DFT results

AlCuNi in I4mm, #107, -2% biaxial strain in the (100) plane by DFT-PBEsol (remark: doubtful) → strain along the (100) plane normal 4.131 %
Al3O6Sc in Cm, #8 by rigid-ion Morse (force field) → cell volume per atom 9.9 Å³ per atom
body-centered tetragonal In by DFT-PBEsol → ρλ perpendicular to the c-axis 7.334 10⁻¹⁶ Ω m², (ρλ)_c 7.867 10⁻¹⁶ Ω m²
PbS2Se4Zn5 in Cm, #8 by HSE06@PBE → computed E_g 1.66 eV
RuNi2Si6 in P-3m1, +0.8% biaxial strain in the (0001) plane by DFT (LDA) → computed E_g 0.00 eV
B2 AuCs by r²SCAN+rVV10 → cell volume per atom 37.2 Å³ per atom; vs measured: volume 38.71 Å³/atom (diffraction)
zinc-blende SZn in F-43m, #216 by PET-OMat-S (machine-learned potential) → shear modulus (VRH average) 33.59 GPa, Hill Young's modulus E_H 86.77 GPa, elastic tensor component C11 97.06 GPa, elastic tensor component C12 55.66 GPa, elastic tensor component C44 46.46 GPa, ν (Hill average) 0.292; vs measured: shear modulus 31.5 GPa (sphalerite, 298 K), Young's modulus 74.5 GPa (Cleartran), C11 104 GPa (cubic, single crystal), C12 65 GPa (cubic, single crystal), C44 46.13 GPa (β, single crystal), Poisson's ratio 0.31 (cubic, polycrystal, 293 K)
KNaPb7 in P3m1, #156 by DFT-PBE → a-axis lattice constant 6.855 Å, c 7.937 Å, density 7.777 g/cm^3, avg. NN distance r_NN 3.414 Å
TiPtPd2Ge2 in P2/m, on the lattice of ZrPtPd2Ge2 by DFT-PBE → avg. NN distance r_NN 2.658 Å, average Ti-site bond length (11 nearest neighbors) 2.857 Å
AsFK4 in R-3m, #166 by SevenNet-0 (machine-learned potential) (remark: doubtful: it relaxed to a cell whose proportions differ from the given one's by over 8%; without LO-TO splitting) → ω_max(Γ) 321 cm^-1
cubic Laves phase MgZn2, started as R32 by DFT-PBEsol (remark: doubtful) → relative energy vs. the P63/mmc polymorph 1.04 meV per atom
CNTiV in P4/mmm, #123 by DFT-PBEsol → DOS near E_F (about ±0.2 eV) 0.531 states/eV per atom, Fermi velocity averaged over the Fermi surface 4.939 10⁵ m/s, shear modulus (VRH average) 208.4 GPa, Hill Young's modulus E_H 509.1 GPa, elastic tensor component C11 537.4 GPa, elastic tensor component C12 216.9 GPa